Computed values

| Formula | Symmetry | Case | Functional | Result | expt. |
|---|---|---|---|---|---|
| Ag₈In | I4/mmm | - | LAK | mean density of states in a window of roughly ±0.2 eV centred on EF 0.270 states/eV per atom | - |
| TaAg₂ | Cmcm | - | optPBE-vdW | mean density of states in a window of roughly ±0.2 eV centred on EF 0.675 states/eV per atom | - |
| LaCr₂Si₂C | P4/mmm | uniaxially strained by +1% along [001] | HSE | mean density of states in a window of roughly ±0.2 eV centred on EF 0.299 states/eV per atom; strain-induced change in total energy 1.261 meV atom⁻¹; uniaxial stress (tension positive) 2.862 GPa | - |
| LaPtCu₄ | P6̄m2 | at the lattice parameters of SrPtCu₄ | HISS+SOC | mean density of states in a window of roughly ±0.2 eV centred on EF 0.388 states/eV per atom | - |
| vulcanite CuTe | Pmmn | +3% biaxial strain in the (001) plane | r2SCAN+D3(BJ) | mean density of states in a window of roughly ±0.2 eV centred on EF 0.397 states/eV per atom; average Fermi velocity 6.486 10⁵ m/s; half-trace of the in-plane stress tensor (compression negative) 2.147 GPa | - |
| Pd₇Sn | Fm3̄m | - | r2SCAN+SOC | mean density of states in a window of roughly ±0.2 eV centred on EF 1.080 states/eV per atom | - |
| bct In | - | (100) in-plane biaxial strain of -1.5% | GGA-PBEsol | mean density of states in a window of roughly ±0.2 eV centred on EF 0.404 states/eV per atom; average Fermi velocity 16.13 10⁵ m/s; orientationally averaged unscreened plasma frequency 10.65 eV; ρ0λ averaged over transport directions 7.245 10⁻¹⁶ Ω m²; half-trace of the in-plane stress tensor (compression negative) -1.028 GPa | unstrained In (I4/mmm): plasma energy 10.9 eV (unrestricted Drude plus two-Lorentz fit) |
| WCo₄Al₃ | I4/mmm | - | PBEsol+SOC | mean density of states in a window of roughly ±0.2 eV centred on EF 0.531 states/eV per atom; largest local magnetic moment (spin contribution) 0.728 μ_B; largest single-atom μ_orb (magnitude) 0.035 μ_B | - |
| MgRhPtAu | Pmmm | - | HSE | mean density of states in a window of roughly ±0.2 eV centred on EF 0.682 states/eV per atom; average Fermi velocity 4.885 10⁵ m/s; shear modulus (VRH average) 61.64 GPa; VRH Young's modulus 164.9 GPa; Poisson's ratio νH in the Hill approximation 0.338; longitudinal acoustic velocity (polycrystalline average) 4.236 km/s | - |
| SrPt₂Ag₃ | P6/mmm | - | DFT-LDA | mean density of states in a window of roughly ±0.2 eV centred on EF 0.337 states/eV per atom | - |
| Nb₄TiMo₃ | P4/mmm | - | HISS | mean density of states in a window of roughly ±0.2 eV centred on EF 0.830 states/eV per atom | - |
| CuAuSn | I4/mmm | - | DFT-LDA | mean density of states in a window of roughly ±0.2 eV centred on EF 0.278 states/eV per atom | - |
| SnSeTe | P-3m1 | - | HISS | mean density of states in a window of roughly ±0.2 eV centred on EF 0.335 states/eV per atom | - |
| Pd₅Hg | Cmmm | at the lattice parameters of Pd₅Zn | r²SCAN | mean density of states in a window of roughly ±0.2 eV centred on EF 1.054 states/eV per atom | - |
| V₃PdCu | I4mm | - | DFT-LDA | mean density of states in a window of roughly ±0.2 eV centred on EF 0.888 states/eV per atom | - |
| YNiAl₅ | P4/mmm | - | BLYP | mean density of states in a window of roughly ±0.2 eV centred on EF 0.370 states/eV per atom | - |
| Hf₂ZrVN₄ | Pmmm | - | DFT-LDA | mean density of states in a window of roughly ±0.2 eV centred on EF 0.509 states/eV per atom; spin polarization ratio near the Fermi energy 18.99 %; largest local magnetic moment (spin contribution) 0.675 μ_B | - |
| CaRhSi₅ | P4/mmm | at the lattice parameters of CaRhAl₅ | HSE | mean density of states in a window of roughly ±0.2 eV centred on EF 0.200 states/eV per atom | - |
| Sc₂Zr₂Ag | I4/mmm | - | HSE03 | mean density of states in a window of roughly ±0.2 eV centred on EF 1.155 states/eV per atom | - |
| W₂Nb | Cmmm | - | vdW-DF3-opt2 | mean density of states in a window of roughly ±0.2 eV centred on EF 0.444 states/eV per atom | - |
| RhNiAl₂ | P4/mmm | - | r²SCAN | mean density of states in a window of roughly ±0.2 eV centred on EF 0.410 states/eV per atom; average Fermi velocity 4.866 10⁵ m/s; orientationally averaged unscreened plasma frequency 5.414 eV; in-plane Drude plasma frequency 5.558 eV; intraband plasma frequency ωp (E ∥ c) 5.114 eV; ρ0λ averaged over transport directions 11.11 10⁻¹⁶ Ω m² | - |
| Cu3AuAl4 | P4/mmm | - | HSE | mean density of states in a window of roughly ±0.2 eV centred on EF 0.255 states/eV per atom | - |
| Ga₄N₃As | Pmm2 | - | MS0 | mean density of states in a window of roughly ±0.2 eV centred on EF 0.083 states/eV per atom | - |
| ScAgCuGa | F-43m | - | LDA (VWN) | mean density of states in a window of roughly ±0.2 eV centred on EF 0.370 states/eV per atom; average Fermi velocity 6.064 10⁵ m/s | - |
| Au₃Zn₂ | Immm | at the lattice parameters of Au₃Cu₂ | HSE12 | mean density of states in a window of roughly ±0.2 eV centred on EF 0.212 states/eV per atom | - |
| Mg₃ZrIr₄ | P4/mmm | - | HSE | mean density of states in a window of roughly ±0.2 eV centred on EF 0.255 states/eV per atom | - |
| Nb | Fddd | - | HSE | mean density of states in a window of roughly ±0.2 eV centred on EF 0.897 states/eV per atom; average Fermi velocity 6.408 10⁵ m/s | - |
| BaIr₂O₆ | P3̄1m | - | GGA-PBEsol | mean density of states in a window of roughly ±0.2 eV centred on EF 0.691 states/eV per atom | - |
| trigonal BaSi2 | P-3m1 | +1.5% biaxial strain in the (10-10) plane, other dimensions held | r2SCAN+rVV10+SOC | mean density of states in a window of roughly ±0.2 eV centred on EF 0.276 states/eV per atom; average Fermi velocity 5.599 10⁵ m/s; strain-induced change in total energy 4.047 meV atom⁻¹; half-trace of the in-plane stress tensor (compression negative) 1.799 GPa | - |
| NiAs-type TiSe | P6₃/mmc | (112̄0) in-plane biaxial strain of -2% | HSE | mean density of states in a window of roughly ±0.2 eV centred on EF 0.294 states/eV per atom; strain-induced change in total energy 6.704 meV atom⁻¹; half-trace of the in-plane stress tensor (compression negative) -4.159 GPa | - |
| ordered In₀.₅Al₀.₅P₀.₂₅Sb₀.₇₅ | P3m1 | - | GGA-PBEsol | mean density of states in a window of roughly ±0.2 eV centred on EF 0.066 states/eV per atom; shear modulus (VRH average) 23.20 GPa; VRH Young's modulus 60.50 GPa; elastic stiffness constant C11 81.95 GPa; elastic stiffness constant C12 38.38 GPa; elastic stiffness constant C13 29.23 GPa | - |
| YRhC₂ | Amm2 | - | HSE | mean density of states in a window of roughly ±0.2 eV centred on EF 0.120 states/eV per atom; shear modulus (VRH average) 78.81 GPa; VRH Young's modulus 203.6 GPa; Poisson's ratio νH in the Hill approximation 0.292; longitudinal acoustic velocity (polycrystalline average) 6.282 km/s; isotropic aggregate VS 3.407 km/s | - |